{"compound": "In4Al2P5As", "space_group": "P3m1, #156", "system": "under biaxial strain of -0.8% in the (0001) plane", "method": "HSEsol", "theoretical bandgap energy [eV]": 1.48}
{"compound": "PdHgF6", "space_group": "R-3", "method": "DFT (r2SCAN)", "polycrystalline shear modulus in the Voigt-Reuss-Hill approximation [GPa]": 12.03, "E_Hill [GPa]": 32.54, "C11 [GPa]": 51.25, "C12 [GPa]": 22.69, "C13 [GPa]": 32.31}
{"compound": "Ga3AlBP5", "space_group": "R3m, #160", "method": "PET-OMat-S (machine-learned potential)", "C44 [GPa]": 47.80, "Hill-averaged Poisson ratio": 0.245, "Vickers hardness HV from an empirical formula [GPa]": 7.948, "isotropic aggregate VP [km s⁻¹]": 6.664, "polycrystalline transverse sound velocity [km s⁻¹]": 3.871, "Debye temperature ΘD from the average sound velocity [K]": 479.3}
{"compound": "YSn3", "space_group": "P4/mmm, #123", "system": "with the lattice vectors of NpSn3", "method": "DFT-PBEsol", "average nearest-neighbor distance ⟨dNN⟩ [angstrom]": 3.224, "⟨d⟩ from the Y site to its 12 NNs [angstrom]": 3.230}
{"compound": "Hf2SnGeO8", "space_group": "I-4m2", "system": "+2.25% shear strain between [110] and [001]", "method": "DFT (r2SCAN)", "conduction-band effective mass [mₑ]": 0.45}
{"compound": "Mg2Ga", "space_group": "C2/m", "lab value": "Mg2Ga (P-62c): formation enthalpy -35.1 kJ/mol, or -0.12126 eV/atom (referred to solid Mg and solid Ga)", "method": "DFT (r2SCAN)", "heat of formation [eV atom⁻¹]": -0.07}
{"compound": "Hf2ZrO", "space_group": "Cc, #9", "system": "under biaxial strain of -0.5% in the (001) plane", "method": "DFT-PBEsol", "mean density of states in a window of roughly ±0.2 eV centred on EF [states/eV per atom]": 0.351, "strain energy [meV/atom]": 0.749, "mean in-plane normal stress in the tension-positive convention [GPa]": -1.397}
{"compound": "L10 CoPt", "system": "under biaxial strain of +3% in the (001) plane", "lab value": "unstrained CoPt (P4/mmm): a = 2.691, c = 3.684 Å (diffraction); unstrained CoPt (phase not stated): density 15.74 g/cm³ (annealed, partially ordered)", "method": "DFT-PBEsol", "a-axis length [angstrom]": 2.736, "lattice parameter c [angstrom]": 3.537, "mass density [g/cm^3]": 15.93, "average nearest-neighbor distance ⟨dNN⟩ [angstrom]": 2.621, "distance from platinum to the closest atom in its first coordination shell [angstrom]": 2.621, "longest center-to-vertex distance in the Pt coordination polyhedron [angstrom]": 2.736}
{"compound": "Co3Cu2AgSb6", "space_group": "R-3, #148", "system": "with the lattice vectors of Co3AgPd2Sb6", "method": "DFT (r2SCAN)", "mean density of states in a window of roughly ±0.4 eV centred on EF [states/eV per atom]": 0.591}
{"compound": "PtLi7", "space_group": "Fm-3m", "method": "DFT (r2SCAN)", "heat of formation [eV atom⁻¹]": -0.17}
{"compound": "ordered PbCd2Se1.5Te1.5", "space_group": "Cm, #8", "method": "DFT (r2SCAN)", "conduction-band effective mass [mₑ]": 0.39}
{"compound": "Zr2NbMn2", "space_group": "Immm, #71", "method": "hybrid DFT (HSE06)", "heat of formation [eV atom⁻¹]": 0.72}